First-principles data

compound & space group & system & functional & result & measured \\
\hline
Br$_4$Cd$_2$I$_4$PbSn & P$\bar{1}$, #2 & +1.5% biaxial strain in the (100) plane & rVV10 & calculated lowest direct band-gap energy E$_{dir}$ 2.198 eV & - \\
Al$_3$Ga$_3$InSb$_7$ & R3m, #160 & - & HSE03+SOC & calculated lowest direct band-gap energy E$_{dir}$ 0.343 eV; hole effective mass (harmonic mean over directions) 0.106 m_e & - \\
O$_2$Zr & P4$_2$/nmc, #137 & +0.75% shear strain between [100] and [001] & DSH & calculated lowest direct band-gap energy E$_{dir}$ 6.656 eV & O2Zr (tetragonal, P42/nmc): smallest direct gap = 5.87 eV (film, nanostructure, 5 nm layers in Al2O3 nanolaminate, Al2O3 absorption subtracted, optical transmission and reflection) \\
K$_2$O$_9$Ti$_4$ & C2/m, #12 & at 16 GPa & HSE06 & calculated lowest direct band-gap energy E$_{dir}$ 5.047 eV & K2O9Ti4 (C2/m) at ambient pressure: band gap = 3.54 eV (optical absorption edge) \\
InAl4BAs6 & Cm & - & MN15 & calculated lowest direct band-gap energy E$_{dir}$ 2.411 eV; median energy of optical transitions 6.627 eV & - \\
BaSrLaTaO6 & Cm & - & B1WC & calculated lowest direct band-gap energy E$_{dir}$ 5.230 eV; median energy of optical transitions 9.607 eV & - \\
HfS3 & P21/m & +1% uniaxial strain along [010], other dimensions held & HSE06+D3 & calculated lowest direct band-gap energy E$_{dir}$ 2.043 eV; elastic strain energy 0.921 meV/atom; uniaxial stress (tension positive) 1.587 GPa & HfS3 (monoclinic ZrSe3-type, P21/m): smallest direct gap = 2.3 eV (nanostructure, UV-vis-NIR absorption) \\
Cl$_2$I$_2$MgTl$_2$ & I4/mmm, #139 & at 1.5 GPa & PBEsol & calculated lowest direct band-gap energy E$_{dir}$ 2.876 eV & - \\
ordered K$_2$Na$_{0.5}$Li$_{0.5}$BP$_2$ & Cm, #8 & at 2 GPa & r2SCANh & calculated lowest direct band-gap energy E$_{dir}$ 2.824 eV; median energy of optical transitions 5.374 eV & - \\
ordered Pb$_3$Cd$_2$Se$_2$Te$_{0.5}$S$_{2.5}$ & Pm, #6 & - & TASK & calculated lowest direct band-gap energy E$_{dir}$ 1.233 eV & - \\
S$_6$SnTiZr & R3, #146 & +2% biaxial strain in the (0001) plane, other dimensions held & LDA & calculated lowest direct band-gap energy E$_{dir}$ 0.677 eV & - \\
Au$_2$GeHgS$_3$Se & Cm, #8 & - & r²SCAN & calculated lowest direct band-gap energy E$_{dir}$ 0.641 eV & - \\
ordered Sn$_{0.5}$Si$_{0.5}$O$_2$ & P312, #149 & +3% biaxial strain in the (0001) plane & PBEsol0 & calculated lowest direct band-gap energy E$_{dir}$ 4.514 eV & - \\
R-Nb$_2$O$_5$ & - & - & PBEsol & calculated lowest direct band-gap energy E$_{dir}$ 2.891 eV & Nb2O5 (orthorhombic, Pbam): band gap = 3.5 eV \\
CSe$_2$ & Pnma, #62 & - & TASK & calculated lowest direct band-gap energy E$_{dir}$ 3.433 eV & - \\
chalcopyrite AgAlSe$_2$ & - & +1% biaxial strain in the (001) plane & HSE06 & calculated lowest direct band-gap energy E$_{dir}$ 2.311 eV; elastic strain energy 0.808 meV/atom; average in-plane stress (tensile positive) 0.532 GPa & unstrained AgAlSe2 (I-42d): band gap = 2.7 eV (powder, diffuse reflectance) \\
AlBGaP$_3$ & Cm, #8 & on the lattice of GaAlBAs3 & GW (G₀W₀@r2SCAN) & calculated lowest direct band-gap energy E$_{dir}$ 2.218 eV & - \\
C$_2$N$_2$Te$_2$ & P2$_1$2$_1$2$_1$, #19 & - & HSE06+D3(BJ) & calculated lowest direct band-gap energy E$_{dir}$ 2.911 eV & - \\
Cs$_2$Cu$_2$HfSe$_4$ & C222, #21 & - & r2SCAN+rVV10 & calculated lowest direct band-gap energy E$_{dir}$ 2.226 eV & - \\
C$_{10}$H$_{12}$N$_2$ & P2$_1$/c, #14 & - & CAM-B3LYP & calculated lowest direct band-gap energy E$_{dir}$ 8.024 eV & - \\
Ba$_4$NbO$_9$Ta & P3c1, #158 & - & TPSS & calculated lowest direct band-gap energy E$_{dir}$ 3.760 eV & - \\
Sn2TiS2Se4 & P3m1 & - & rMS-RPBEl & calculated lowest direct band-gap energy E$_{dir}$ 0.430 eV & - \\
Y2Si2O7 & Fd-3m & +1% uniaxial strain along [110] & HSE12s & calculated lowest direct band-gap energy E$_{dir}$ 7.136 eV & - \\
MgS$_2$Sr & Pmmn, #59 & - & PBEsol & calculated lowest direct band-gap energy E$_{dir}$ 2.167 eV & - \\